First-principles data

1. ordered Cd0.25Hg0.75S0.5Te0.25Se0.25 in #44, Imm2 order with 100% unlike pairs: PET-OMAD-S (machine-learned potential) formation energy -0.25 eV per atom
2. HfZrAg in P4/nmm: r2SCAN compression modulus 115 GPa
3. InGeS3 in #12: rev-vdW-DF2 (remark: doubtful) hole effective mass (harmonic mean over directions) 0.685 mₑ
4. Pd4TiSc3 in #139: PET-MAD-S 1.6 (machine-learned potential) G_VRH 33.35 GPa, VRH Young's modulus 90.88 GPa, stiffness matrix element C11 161.0 GPa, stiffness matrix element C12 77.81 GPa, stiffness matrix element C13 93.15 GPa, stiffness matrix element C33 142.1 GPa
5. Al5NiIrRu3 in #99: OFR2 N(E) within ~0.2 eV of E_F 0.500 states/eV per atom
6. Ca3GeO5 in #215, -1% biaxial strain in the (001) plane: vdW-DF2 volume 15.2 Å3/atom
7. ordered AgCd0.5Mg1.5GaS4 in #1, at 8 GPa: PET-OMAD-S (machine-learned potential) volume 19.7 Å3/atom
8. PtTaNbTe6 in Cm, -1.5% biaxial strain in the (001) plane: rVV10 volume 27.7 Å3/atom
9. IrAl2 in #141: LDA (remark: doubtful: it includes the strain energy of another functional's geometry) formation energy -0.60 eV per atom
10. Pd3Co in #166, at 10 GPa: LDA (remark: doubtful: differences from other cells or methods may come from unequal k-meshes, smearings or other settings) MAE (positive for easy axis) 0.153 meV atom⁻¹, uniaxial magnetocrystalline anisotropy constant K_u (positive for easy axis) 1.913 MJ/m³; vs lab value: Co0.25Pd0.75 (alloy, Fm-3m): magnetic anisotropy constant = 0.07 MJ/m³ (perpendicular film anisotropy Ku = MsHk/2, 50 nm sputtered film on MgO seed, nominal composition, approximate)
11. CoRu5Nb2Ta2 in #12: HSE06 calculated E_gap 0.00 eV
12. TlCs2Cl5 in #107: HSE06 volume 38.6 Å3/atom; vs lab value: TlCs2Cl5 (Pnma): volume = 32.49 Å³/atom (diffraction)
13. Hg6S2SeTe3 in #156: Stillinger-Weber (force field) (remark: without LO-TO splitting) highest Γ-point phonon frequency 325 cm^-1
14. Ba4Zn2PNAs2 in Pm: HSE06 calculated E_gap 1.19 eV
15. ZrPt8 in I4/mmm: r²SCAN-L N(E) within ~0.2 eV of E_F 0.961 states/eV per atom
16. Ga6As3P2Sb in #8, +3% uniaxial strain along [001]: TASK median ħω of optical transitions 4.034 eV